1. Ag2GeSTe2 [Cmc21], (010) surface, 10.9 Å film: GGA-PBEsol calculated bandgap 0.21 eV
2. wolframite-type nickel molybdate, La atom occupying a Mo lattice site, 1 of 4 replaced: HSE (remark: not the ground state) calculated largest energy gap near the Fermi level 1.293 eV, calculated electronic gap between occupied and empty levels 1.293 eV, cell spin magnetic moment 5 μB, largest single-site spin moment (m_max) 1.728 μB; vs expt.: undoped NiMoO4 (P2/c): band gap = 1.7 eV (polycrystal, 295 K, optical reflectance edge)
3. Y₃Au₂Zn₃ [Cmcm, No. 63]: PET-OMAD-S (machine-learned potential) bulk modulus 79 GPa
4. PtNi₃CuAl₃ [P4mm, No. 99], Co atom occupying a Pt lattice site, 1 of 4 replaced: TM (remark: doubtful: it includes the strain energy of another functional's geometry) energy of substitution 1.05 eV
5. Ru₇Rh₂Pt [P6̄m2, No. 187]: PET-OMAD-S (machine-learned potential) bulk modulus 311 GPa
6. calcium titanate [R3̄, No. 148]: HSE12s calculated largest energy gap near the Fermi level 5.858 eV, calculated electronic gap between occupied and empty levels 5.858 eV; vs expt.: CaTiO3 (Pnma): band gap = 3.4 eV (single crystal)
7. SrIr₄In₆ [I4̄2m, No. 121]: MS0 density of states within about 0.4 eV of the Fermi energy 0.663 states/eV per atom
8. Pd₂Au₈Al [P1̄, No. 2], neutral missing Au atom (site 1 of 4), 33-atom simulation cell: r²SCAN density of states within about 0.4 eV of the Fermi energy 0.347 states/eV per atom